At the revPBE+D3(BJ) level, the (11-20) surface of ZnSiN2 (R-3m) (4.3 Å film) (remark: doubtful: the cell's symmetry or starting geometry may have kept it from a lower structure) shows a work function Φ of 4.10 eV.
According to PBE, the (111) face of antifluorite Be2B (thickness t = 13.2 Å) has a work function Φ of 4.40 eV.
According to RPBE, the (010) surface of CuIn2 (C2/m) (6.9 Å film) has a work function Φ of 4.08 eV.
According to r2SCAN, the (100) face of NbTiO4 (I-4m2) (thickness t = 7.8 Å) has a work function Φ of 3.77 eV.
At the PBE level, Si substituting for Sb (5-fold site) in a sheet of Sb2STe2 (1 in 12) shows a work function Φ of 4.86 eV.
According to PBE, the (11-20) surface of B2AlAsSb2 (P3m1) (5.7 Å film) has a work function Φ of 5.00 eV.
At the PBEsol level, the (11-20) face of CoAg (P-6m2) (thickness t = 9.3 Å) shows a work function Φ of 4.32 eV.
At the r²SCAN+D3(BJ) level, a film with its surfaces parallel to the (110) planes of Cs (~8 Å thick, outermost Cs replaced by Cd) shows a work function Φ of 2.91 eV.
At the PBEsol level, the (111) face of Ag (thickness t = 7.2 Å) shows a work function Φ of 4.73 eV. In the lab, it shows a work function of 4.46 eV ((111) face).
According to PBE+D3(BJ), a two-dimensional structure of NbSTe (R3m) (layer count 1) (remark: doubtful) has a work function Φ of 4.90 eV.
At the WC level, the (110) face of Mo (thickness t = 11.1 Å) shows a work function Φ of 4.59 eV. In the lab, it shows a work function of 4.95 eV ((110) face).
According to PBEsol, the (111) face of Al3Ni (Pm-3m) (thickness t = 6.7 Å) has a work function Φ of 4.24 eV.
At the r2SCAN level, the (10-10) face of Ga2InN3 (P-3m1) (thickness t = 8.0 Å) shows a work function Φ of 4.67 eV.
At the PBE level, N at a substitutional site in a sheet of C (1 of 32 replaced) shows a work function Φ of 3.58 eV.
At the r2SCAN level, the (11-20) face of CrNbC2 (P-6m2) (thickness t = 4.4 Å) (remark: doubtful) shows a work function Φ of 3.95 eV.
According to r2SCAN, the (110) face of CoPd (Pmmm) (thickness t = 4.2 Å) has a work function Φ of 4.99 eV.
At the LDA level, the (110) face of Heusler MnFe2Si (thickness t = 7.7 Å) shows a work function Φ of 5.13 eV.
According to r2SCAN, the (110) face of B2 PdCu (thickness t = 6.3 Å) has a work function Φ of 5.01 eV.
At the optB88-vdW level, a film with its surfaces parallel to the (111) planes of La3In (~9 Å thick, outermost In replaced by Sn) shows a work function Φ of 3.28 eV.
At the r2SCAN level, the (010) surface of TaWN2 (Cm) (4.5 Å film) shows a work function Φ of 3.63 eV.
At the PBE level, the (10-10) surface of RuNi (R-3m) (3.8 Å film) shows a work function Φ of 4.70 eV.
According to PBEsol, As substituting for S in a sheet of TiSnSSe3 (1 of 6 replaced) has a work function Φ of 5.41 eV.
According to PBE, the (11-20) face of HfZrN2 (P-6m2) (thickness t = 4.8 Å) has a work function Φ of 3.67 eV.
According to PBE, the (001) face of MnP-type NiSi (Pnma) (thickness t = 5.6 Å) has a work function Φ of 4.34 eV. Experiment gives NiSi (Pnma) a work function of 4.7 eV.